compound & space group & case & method & remark & result & experiment \\
\hline
V$_{2}$MoO$_{8}$ & Cmm2, orthorhombic & +2% [001] uniaxial strain, lateral dimensions fixed & DFT-r2SCAN & - & mean nearest-neighbor separation 1.719 Å; minimum distance from V to its nearest neighbors 1.578 Å; longest V bond length in the first coordination shell 2.007 Å & - \\
YZrSnC & P$\bar{6}$m2, hexagonal & same cell size and shape as ScZrSnC & BEEF-vdW & - & average DOS within approximately ±0.2 eV of the Fermi level 0.293 states/eV per atom & - \\
AuZn4 & Immm & on the lattice of AuAg4 & DFT-PBEsol & - & calculated band gap 0.00 eV & - \\
BaAu$_{2}$ZnGa & I$\bar{4}$m2, tetragonal & - & PET-OMat-S (machine-learned potential) & - & G$_{H}$ 14.74 GPa; Hill-averaged Young's modulus 40.51 GPa; C$_{11}$ 82.29 GPa; C$_{12}$ 42.52 GPa; C$_{13}$ 40.76 GPa; C$_{33}$ 70.21 GPa & - \\
K$_{2}$Li$_{2}$ThO$_{4}$ & C2/m, monoclinic & (001) in-plane biaxial strain of -0.75% & MVS & - & calculated direct band gap 4.208 eV & - \\
InAl$_{5}$ & Pmmm, orthorhombic & same cell size and shape as AgAl$_{5}$ & PET-OMat-S (machine-learned potential) & without LO-TO splitting & highest phonon wavenumber at q = 0 (without LO–TO splitting) 335 cm⁻¹ & - \\
La4YSi2O12 & Cm & - & DFT-r2SCAN & - & average DOS within approximately ±0.4 eV of the Fermi level 0.566 states/eV per atom; highest Γ-point phonon frequency of the simulation cell 704.6 cm⁻¹ & - \\
PtNi$_{5}$Sn$_{2}$ & I4/mmm, tetragonal & - & SevenNet-l3i5 (machine-learned potential) & - & mean atomic volume 13.7 Å^3/atom & - \\
yttrium monosilicide & P2$_{1}$/m, monoclinic & - & DFT-HSE06 & - & average DOS within approximately ±0.4 eV of the Fermi level 0.413 states/eV per atom & - \\
Ba2MgS3 & Immm & - & HSEsol & - & calculated direct band gap 3.052 eV & - \\
K$_{3}$Cd$_{2}$Cl$_{7}$ & I4/mmm, tetragonal & same cell size and shape as Rb$_{3}$Cd$_{2}$Cl$_{7}$ & SevenNet-0 (machine-learned potential) & - & minimum optical phonon frequency ω$_{min}$ at the Γ point (imaginary modes negative) -33.88 cm⁻¹ & - \\
In$_{5}$As$_{3}$Sb$_{2}$ & Imm2, orthorhombic & - & HISS+SOC & - & calculated band gap 0.15 eV & InAs0.6Sb0.4 (random alloy without CuPt ordering, F-43m): band gap 0.12 eV (film, 13 K, photoluminescence) \\